At the RPBE level, bismuth iron oxide (Bi2Fe4O9) [Pbam] shows a volume of 14.6 Å³/atom. Experimentally, Bi2Fe4O9 (Pbam) has a volume of 13.34 Å³/atom (diffraction).
According to BLYP, sodium boride (NaB15) [Imma] has a calculated band gap of 0.00 eV.
According to r2SCAN0, H3PO4 (orthophosphoric acid) [P2_1/c] has a formation energy of -1.66 eV/atom. In experiments on it, the formation enthalpy is -1279 kJ/mol (298.15 K).
At the r2SCAN+U+rVV10 level, blue vitriol (CuSO4·5H2O) shows a spin moment of Cu of 0.80 μB.
At the vdW-DF3-opt2 level, Ba4B11O20F [Cmc2_1] shows a volume of 12.0 Å³/atom. In the lab, it shows a volume of 12.04 Å³/atom (296 K, diffraction).
At the DFT-r2SCAN level, SbSeI (antimony selenide iodide) [Pnma] shows a lattice constant a of 9.025 Å, a lattice constant b of 4.169 Å and a lattice constant c of 10.816 Å. Measurements on SbSeI (Pnma) find a = 8.708, b = 4.131, c = 10.422 Å (on the paper's own axes).
According to RPBE, tetragonal AISe has a volume of 30.3 Å³/atom. Experiment gives it a volume of 27.00 Å³/atom (diffraction).
According to PBE+U, La4FeSb2S10 [Pbcm] has a lattice constant a of 15.114 Å, a lattice constant b of 7.692 Å and a lattice constant c of 13.408 Å. Measurements on La4FeSb2S10 (Pbcm) find a = 15.066, b = 7.59, c = 13.341 Å (293 K, diffraction, on the paper's own axes).
At the r2SCAN+D3 level, intermetallic GdPd3 [Pm-3m] (remark: in its own antiferromagnetic order) shows a net magnetic moment of 0.00 μB/atom. When it is measured, the saturation moment per atom is 1.75 μB (cubic AuCu3 type, 1.8 K, isothermal magnetisation).
According to DFT-PBEsol, B2 NiGa has a volume of 11.9 Å³/atom. Experimentally, NiGa (Pm-3m) has a volume of 12.02 Å³/atom (diffraction).
At the r2SCANh level, rubidium copper zirconium sulfide (RbCuZrS3) [Cmcm] (at the r2SCAN geometry) shows a calculated band gap of 1.44 eV. In the lab, it shows a band gap of 1.44 eV (diffuse reflectance).
According to PBE+D3, BaCuTeF [P4/nmm] has a calculated least direct gap of 0.93 eV. Experimentally, it has a band gap of 2.3 eV (298 K, bulk sample).